Q: What does MACE-MPA-0 (machine-learned potential) give for Ti<sub>2</sub>ZnN (P6<sub>3</sub>/mmc) (+2.4% [1-100] uniaxial strain)?
A: The energy relative to the unstrained cell is 4.967 meV/atom and the uniaxial stress, positive in tension is 4.938 GPa.

Q: What does r2SCAN give for γ-Sr<sub>2</sub>GeSe<sub>4</sub> (-1.5% (001) biaxial strain)?
A: The volume is 29 Å³/atom.
In the lab, unstrained Sr2GeSe4 (Ama2) shows a volume of 28.70 Å³/atom (diffraction).

Q: What does PET-MAD-S 1.6 (machine-learned potential) give for Ga<sub>3</sub>Al<sub>3</sub>P<sub>4</sub>As<sub>2</sub> (Pmm2)?
A: The bulk modulus is 74 GPa.

Q: What does DD-r2SCANH+SOC give for KBiW<sub>2</sub>O<sub>8</sub> (I-4) (fixed AgBiW<sub>2</sub>O<sub>8</sub> cell)?
A: The computed band gap is 4.4 eV.

Task: estimate the PBEsol result for CoB (Pnma) (+0.8% (001) biaxial strain) (remark: without LO-TO splitting).
Answer: highest zone-center phonon frequency 701 cm-1

Task: estimate the RPA@r2SCAN result for half-Heusler NbRuSb (F-43m).
Answer: formation energy -0.5 eV/atom

Task: estimate the N12 result for ferroelectric LiNbO<sub>3</sub> (R3c) (+0.5% (11-20) biaxial strain).
Answer: energy relative to the unstrained cell 0.138 meV/atom and mean in-plane stress, positive in tension 1.234 GPa

Q: What does r2SCAN give for Pb6STe5 (P-3m1)?
A: The hole mass (harmonic mean over directions) is 0.141 m_e.

Q: What does LDA give for CaHgBr<sub>2</sub> (R-3m)?
A: The formation energy is -1.6 eV/atom.

Q: What does PBEsol give for In<sub>4</sub>NAs<sub>3</sub> (Amm2) (-0.75% (001) biaxial strain)?
A: The density of states within about 0.2 eV of the Fermi level is 0.169 states/eV per atom, the energy relative to the unstrained cell is 0.578 meV/atom and the mean in-plane stress, positive in tension is -0.494 GPa.

Task: estimate the PET-OMAD-S (machine-learned potential) result for Ca<sub>2</sub>SnTe<sub>3</sub> (Immm).
Answer: lowest optical phonon at the zone centre (negative if imaginary) 46.39 cm⁻¹

Q: What does optB86b-vdW give for ordered Zn<sub>0.6</sub>Mg<sub>0.4</sub>S<sub>0.2</sub>Te<sub>0.8</sub> (R3m)?
A: The computed band gap is 0.4 eV.

Q: What does r2SCAN give for V2Rh (Fd-3m)?
A: The density is 8.613 g/cm³, the mean distance to the nearest neighbour is 2.546 Å, the lattice constant a is 6.810 Å and the mean distance from the V site to its 6 nearest neighbours is 2.408 Å.

Q: What does LDA (VWN) give for MoIrGe (F-43m) (fixed TiIrGe cell)?
A: The density of states within about 0.2 eV of the Fermi level is 0.802 states/eV per atom and the mean Fermi velocity is 3.485 10⁵ m/s.

Q: What does r2SCAN give for Be<sub>4</sub>Se<sub>3</sub>O (P-43m) (-1% [110] uniaxial strain)?
A: The computed band gap is 2.0 eV.

Q: What does r2SCAN+SOC give for ScTe (P6<sub>3</sub>/mmc) (-0.8% (0001) biaxial strain)?
A: The density of states within about 0.2 eV of the Fermi level is 0.595 states/eV per atom, the energy relative to the unstrained cell is 0.858 meV/atom and the mean in-plane stress, positive in tension is -0.695 GPa.

Task: estimate the SevenNet-l3i5 (machine-learned potential) result for ordered SnS<sub>0.2</sub>Se<sub>0.6</sub>Te<sub>0.2</sub> (R3m).
Answer: volume 28 Å³/atom

Task: estimate the HSE06 result for Sr2Y2AgAuSe6 (Amm2).
Answer: volume 26 Å³/atom

Q: What does SevenNet-l3i5 (machine-learned potential) give for ZnSnCl<sub>6</sub> (R-3) (fixed CdSnCl<sub>6</sub> cell) (remark: without LO-TO splitting)?
A: The highest zone-center phonon frequency is 272 cm-1.

Task: estimate the PET-OMat-S (machine-learned potential) result for EuSi<sub>2</sub> (I4/mmm) (remark: without LO-TO splitting).
Answer: highest zone-center phonon frequency 453 cm-1

Q: What does HSE06 give for LiSr<sub>2</sub>CuO<sub>4</sub> (P4/mmm) (fixed LiSr<sub>2</sub>AgO<sub>4</sub> cell)?
A: The computed smallest direct gap is 2.023 eV.

Task: estimate the r2SCAN+D3(BJ) result for MgCd<sub>3</sub>Hg<sub>2</sub>Se<sub>2</sub>Te<sub>4</sub> (P1).
Answer: hole mass (harmonic mean over directions) 0.197 m_e and energy of mixing from Cd2HgSeTe2 and Mg2HgSeTe2 in the Cm structure -2.650 meV/atom

Q: What does SevenNet-l3i5 (machine-learned potential) give for Ni<sub>8</sub>Sn (I4/mmm) (+1.5% (001) biaxial strain)?
A: The lowest optical phonon at the zone centre (negative if imaginary) is 111.7 cm⁻¹.

Task: estimate the r2SCAN result for RbVOBrCl<sub>3</sub> (P1) (remark: doubtful).
Answer: mean electronic relative permittivity 3.434 and long-wavelength refractive index (mean over directions) 1.853

Task: estimate the vdW-DF3-opt1 result for WZrC2 (R-3m).
Answer: volume 11 Å³/atom

Q: What does TPSSh give for h-MgO (P6<sub>3</sub>/mmc) (+1.5% (11-20) biaxial strain)?
A: The computed smallest direct gap is 4.239 eV, the energy relative to the unstrained cell is 2.925 meV/atom and the mean in-plane stress, positive in tension is 2.854 GPa.
In the lab, unstrained MgO (Fm-3m) shows a band gap of 7.8 eV (direct).

Task: estimate the PET-OMat-S (machine-learned potential) result for TiCoGe (P-6m2).
Answer: highest zone-centre vibration of the computed cell 299.8 cm⁻¹

Task: estimate the PET-OMAD-S (machine-learned potential) result for Pd3AgCu2 (P4/mmm).
Answer: volume 14 Å³/atom

Q: What does r2SCAN give for FrRb3Br4 (Cmmm) (remark: without LO-TO splitting)?
A: The highest zone-center phonon frequency is 93 cm-1.

Q: What does LDA give for A15 Cr<sub>3</sub>Ge (-1% (001) biaxial strain)?
A: The computed band gap is 0.0 eV.
Experiment gives unstrained Cr3Ge (A15, Pm-3n) a band gap of 0 eV (a metal, no gap).

Q: What does r2SCAN give for BaPt<sub>2</sub>Zn<sub>4</sub> (I4/mmm)?
A: The volume is 17 Å³/atom.

Task: estimate the PBEsol result for ZrTi<sub>2</sub>Pd<sub>3</sub>Si<sub>3</sub> (P3m1).
Answer: elastic Debye temperature 401.4 K